Computed values

HSEsol predicts that Cu₂KS₃ (P2₁/c) has a calculated bandgap of 1.90 eV.

r²SCAN predicts that paramelaconite (Cu₄O₃) has a calculated bandgap of 0.60 eV. In experiments on Cu4O3 (I41/amd), the band gap is 1.5 eV (film, optical absorption).

an optimally tuned hybrid gives BeCN₂ (I-4m2) a calculated bandgap of 6.27 eV.

r2SCANh gives MoSn₇O₁₆ (P-1) a calculated bandgap of 1.10 eV.

DD-RSH-CAM with spin-orbit coupling predicts that NaInGeSe4 (I-4) has a calculated bandgap of 3.14 eV.

HSE06 predicts that GaSiO3 (P21) has a calculated bandgap of 1.66 eV.

HSE06 gives Hg2CdTe2Se (Cmc21) a calculated bandgap of 0.48 eV.

HSE06 gives SnHPO3 (Cc) a calculated bandgap of 4.61 eV.

r2SCANh predicts that MoVFeO₇ (P-1) has a calculated bandgap of 3.28 eV.

HSE06 gives CaHf7O15 (P1) a calculated bandgap of 5.84 eV.

r²SCAN gives tantalum dihydride (TaH₂) (Fm-3m) a calculated bandgap of 0.00 eV.

HSE06 predicts that Na₂Ni(C₃H₂O₃N₃)₄·6H₂O (P-1) has a calculated bandgap of 4.82 eV.

G0W0 with spin-orbit coupling predicts that GaZn₃AgS₅ (P1) has a calculated bandgap of 3.06 eV.

DD-RSH-CAM with spin-orbit coupling predicts that Hf3SnO8 (P2) has a calculated bandgap of 6.82 eV.

HSE06 gives Hf₈PtMg₁₅O₃₂ (P1) a calculated bandgap of 3.89 eV.

r²SCAN predicts that GaIrCu₂ (P4/mmm) has a calculated bandgap of 0.00 eV.